Simulation summary

Task: estimate the evGW0@r2SCAN result for Ga2Se3 (I4_1md, No. 109) ((001) in-plane biaxial strain of +2.4%).
Answer: calculated minimum vertical band gap 3.296 eV
When unstrained Ga2Se3 (α, sphalerite, F-43m) is measured, the smallest direct gap is 2.1 eV.

Task: estimate the GGA-PBEsol result for ordered MoSe1.5Te0.5 (P-6m2, No. 187).
Answer: calculated minimum vertical band gap 0.416 eV
In the lab, MoSe1.5Te0.5 (alloy, P63/mmc) shows an optical gap of 1.42 eV (1 layer, photoluminescence peak).

Q: What does mTASK give for B2CSe (I-42d, No. 122) (lattice fixed to that of B2CS)?
A: The calculated minimum vertical band gap is 1.353 eV.

Q: What does HSE give for HP3-SiS2?
A: The calculated minimum vertical band gap is 4.354 eV.

Task: estimate the r²SCAN result for VAgBeO4 (I-4, No. 82).
Answer: calculated minimum vertical band gap 2.421 eV

Q: What does r2SCANh give for Al6Si5 (R-3c, No. 167)?
A: The calculated minimum vertical band gap is 1.481 eV.

Q: What does DD-RSH-CAM+SOC give for Cs3H2F (Immm, No. 71) ((001) in-plane biaxial strain of +1.5%, no out-of-plane cell relaxation)?
A: The calculated minimum vertical band gap is 5.519 eV.

Q: What does HSE give for IrRbS2 (R3m, No. 160)?
A: The calculated minimum vertical band gap is 2.440 eV.

Q: What does r²SCAN give for CdLiKO2 (P3m1, No. 156)?
A: The calculated minimum vertical band gap is 1.733 eV.

Q: What does r2SCANh give for Sb2S2Se (R-3m, No. 166) (2 GPa)?
A: The calculated minimum vertical band gap is 0.874 eV.
Experimentally, Sb2S2Se (alloy, Pnma) has a band gap of 1.42 eV (film, optical transmission).

Q: What does r2SCANh give for Cu2LuLaO2Se2 (P4mm, No. 99) ((100) in-plane biaxial strain of +1%)?
A: The calculated minimum vertical band gap is 2.064 eV.

Q: What does HSE03 give for SbTeCl (C2/m, No. 12) (lattice fixed to that of SbSeCl)?
A: The calculated minimum vertical band gap is 1.213 eV.